Formula & Space group & Case & Method & Remark & Result & experiment \\
\hline
Al1 B2 In1 N4 & Pm & - & r2SCAN & - & minimum distance from B to its nearest neighbors 1.461 angstrom; first-shell B bond distance (max.) 1.540 angstrom & - \\
Al1 Ga1 In1 N3 & P3m1 & - & PBE & doubtful: it includes the strain energy of another functional's geometry & E$_{form}$ -0.45 eV/atom & - \\
O4 Sr3 V1 & Pm-3m & - & revPBE & - & V/N 16.2 Å^3/atom & - \\
Cr2 Fe4 Ge6 Y1 & Cmcm & - & PBE & - & V/N 14.3 Å^3/atom & - \\
WMoGe2Si2 & C2/m & +1.5% biaxial strain in the (010) plane, other dimensions held & PET-OMAD-S (machine-learned potential) & - & E(ε) − E(0) 9.244 meV/atom; direction-averaged in-plane stress σ$_{ip}$ (positive for tension) 6.751 GPa & - \\
hexagonal La2O3 & P-3m1 & at 6 GPa & PBE0@PBE & - & calculated E$_{g}$^dir 6.510 eV & La2O3 (C-form, Ia-3): optical gap 5.6 eV (film, onset of strong absorption, UV absorption edge) \\
Al3 P1 Sb2 & P3m1 & - & PBEsol & - & V/N 26.2 Å^3/atom & - \\
Co1 Fe3 Ni1 Pt1 & P3m1 & biaxially strained by -2.25% in the (0001) plane & PET-OMat-S (machine-learned potential) & - & V/N 11.9 Å^3/atom & - \\
silicon dioxide & I-4m2 & biaxially strained by +0.75% in the (100) plane & Vashishta (force field) & - & V/N 20.8 Å^3/atom & unstrained SiO2 (P3221): volume 12.55 Å³/atom (diffraction) \\
S3 Se1 Sn1 Ta1 & - & isolated sheet, isotropic in-plane strain of +4% & rSCAN & - & DOS within ~0.2 eV of E$_{F}$ 0.317 states/eV per atom & - \\
matlockite-type SrFBr & P4/nmm & -2% uniaxial strain along [110] & PBE & - & ⟨ε$_{⊥}$⟩ 1.044 % & - \\
O6 Pb1 Pt2 Sr1 & P-6m2 & - & MACE-MPA-0 (machine-learned potential) & - & E$_{form}$ -1.15 eV/atom & - \\